Calculated properties

| compound | symmetry | system | theory | computed E_gap [eV] | experimental value |
|---|---|---|---|---|---|
| BP | Fmm2 | on the lattice of BAs | PBE0 | 1.4 | unstrained BP (F-43m): band gap 2.02 eV |
| wurtzite GaN | P63mc | +1.6% biaxial strain in the (11-20) plane | PBE0@PBE | 3.5 | unstrained GaN (hexagonal, P63mc): band gap 3.45 eV |
| trigonal WMoSe4 | P-3m1 | - | HSE06@PBE | 1.3 | Mo0.5W0.5Se2 (monolayer, P63/mmc): optical gap 1.65 eV (monolayer, 12 K, photoluminescence) |
| rhombohedral Sn3Ge3N8 | R-3m | (0001)-plane biaxial strain: +2.25% | DFT-HSE06 | 1.8 | - |
| Mo3WTe8 | - | 2D sheet | DFT-r2SCAN | 0.0 | - |
| trigonal In2AlN3 | P-3m1 | pressure: 8 GPa | DFT-PBE | 1.2 | - |
| trigonal ZnCdSe2 | P3m1 | - | DFT-HSE06 | 1.6 | ZnCdSe2 (alloy, F-43m): band gap 2.1 eV (experimental value quoted from Adachi's 2009 compilation) |
| tetragonal In2GaAlP4 | P-42m | - | B3LYP | 2.4 | Al0.25Ga0.25In0.5P (alloy, F-43m): band gap 2.25 eV (disordered alloy, at direct-indirect crossover composition) |
| tetragonal Hf2ZrTiS8 | P-42m | pressure: 7.5 GPa | DFT-HSE06 | 1.4 | - |
| Mg2Zn2S3Se | P3m1 | - | DFT-PBE | 1.9 | - |
| tetragonal HfMoS4 | P-4m2 | - | DFT-PBEsol | 0.0 | - |
| tetragonal HfWO5 | I4mm | - | DFT-r2SCAN | 1.9 | - |
| orthorhombic NaLiMg2F6 | Amm2 | (100) in-plane biaxial strain of +2%, no out-of-plane cell relaxation | HSE06@PBE | 9.2 | - |
| tetragonal KCu2Se2 | I4/mmm | - | SCAN | 0.0 | - |
| GeBiSbTe4 | - | sheet | rSCAN | 0.5 | - |
| tetragonal RuNiAl2 | I4/mmm | - | PW91 | 0.0 | - |
| trigonal Ce2ZrO6 | P-3m1 | - | DFT (LDA) | 1.9 | - |
| monoclinic Ge2GaSbTe5 | Cm | - | rSCAN | 0.2 | - |
| cubic Cr3Ge | Pm-3m | (111) in-plane biaxial strain of -2.25%, no out-of-plane cell relaxation | DFT-PBEsol | 0.0 | unstrained Cr3Ge (A15, Pm-3n): band gap 0 eV (a metal, no gap) |
| CsGeI2Br | Pmmm | +2% biaxial strain in the (001) plane, other dimensions held | DFT-PBEsol | 1.4 | - |
| tetragonal MgAg2SiSe4 | I-4 | - | HSE06@PBE | 2.1 | - |
| B1 NaI | - | - | AM05 | 3.6 | band gap 5.9 eV (at an uncertain temperature) |
| orthorhombic KNaSbNbO6 | Pmmm | - | HSE06@PBE | 3.2 | - |
| cubic ZrO2 | Fm-3m | pressure: 12 GPa | GW (G0W0 from LDA) | 5.2 | ZrO2 (cubic fluorite, Fm-3m) at ambient pressure: band gap 5.8 eV (indirect) |
| monoclinic SnSi5C6 | C2 | (100)-plane biaxial strain: +0.8% | HSE06@PBE | 2.3 | - |
| rhombohedral CdZnTe2 | R3m | strained +2.4% in shear between [1-100] and [0001] | HSE06@PBE | 1.5 | - |
| trigonal In7GaTeSe7 | P3m1 | strained +1.5% in shear between [11-20] and [1-100] | HSE06@PBE | 0.6 | - |
| W2MoReS8 | P-6m2 | +1% biaxial strain in the (0001) plane | PBE+D3(BJ) | 0.0 | - |
| trigonal BaMg2Bi2 | P-3m1 | cell parameters taken from BaMg2Sb2 | HSE06@PBE | 1.2 | - |
| tetragonal Ag2ZnPbS4 | I-42m | - | DFT-PBEsol | 0.0 | - |
| trigonal AlB2N2P | P3m1 | - | PBE0 | 1.6 | - |
| tetragonal CaCoCO2 | P4/mmm | - | DFT-PBEsol | 0.0 | - |